Ta$_{2}$Ba$_{3}$O$_{8}$ (space group R-3m); PBEsol ΔSCF, scaled to measurement (remark: in a strongly distorted host); est. first 4f-to-5d transition energy of Ce(III) in absorption: 3.59 eV
Sr$_{2}$KSi$_{4}$O$_{10}$F (space group P2$_{1}$/c); r2SCAN+U ΔSCF, scaled to measurement; est. first 4f-to-5d transition energy of Ce(III) in absorption: 3.85 eV
YLiSiO$_{4}$ (space group P2$_{1}$/c); r2SCAN+U ΔSCF, scaled to measurement; est. first 4f-to-5d transition energy of Ce(III) in absorption: 3.79 eV
GdTaO4 (space group P2/c); PBEsol ΔSCF, scaled to measurement; est. first 4f-to-5d transition energy of Ce(III) in absorption: 3.15 eV
LaB2O4Cl (space group P-1); r2SCAN+U ΔSCF, scaled to measurement; est. first 4f-to-5d transition energy of Ce(III) in absorption: 4.44 eV
LaP$_{3}$O$_{9}$ (space group C222$_{1}$); r2SCAN+U ΔSCF, scaled to measurement; est. first 4f-to-5d transition energy of Ce(III) in absorption: 4.25 eV
YSr$_{2}$SbO$_{6}$ (space group P2$_{1}$/c); r2SCAN+U ΔSCF, scaled to measurement; est. first 4f-to-5d transition energy of Ce(III) in absorption: 2.91 eV
KGdC$_{2}$O$_{6}$ (space group C2/c); r2SCAN+U ΔSCF, scaled to measurement; est. first 4f-to-5d transition energy of Ce(III) in absorption: 3.50 eV
LuNaS$_{2}$ (space group R-3m); PBEsol ΔSCF, scaled to measurement; est. first 4f-to-5d transition energy of Ce(III) in absorption: 2.52 eV
BaLi$_{2}$S$_{2}$ (space group P-3m1); r2SCAN+U ΔSCF, scaled to measurement; est. first 4f-to-5d transition energy of Ce(III) in absorption: 2.84 eV
GdB$_{2}$O$_{5}$H (space group P2$_{1}$); r2SCAN+U ΔSCF, scaled to measurement; est. first 4f-to-5d transition energy of Ce(III) in absorption: 3.61 eV
YSeCl (space group Pmmn); r2SCAN+U ΔSCF, scaled to measurement; est. first 4f-to-5d transition energy of Ce(III) in absorption: 3.09 eV